Task: estimate the PBEsol result for monoclinic Pt3TeSSe4 (space group Cm, no. 8).
Answer: cell volume per atom 20.3 Å³ per atom

Task: estimate the PBEsol result for Y3Sc3FeP2 (space group Amm2).
Answer: cell volume per atom 20.2 Å³ per atom

Task: estimate the LDA result for rock-salt AlAs (space group Fm-3m).
Answer: cell volume per atom 17.8 Å³ per atom
As measured, AlAs (F-43m) has a volume of 22.67 Å³/atom (diffraction).

Q: What does PET-OMAD-S (machine-learned potential) give for monoclinic TaV4 (space group C2/m, no. 12)?
A: The cell volume per atom is 13.9 Å³ per atom.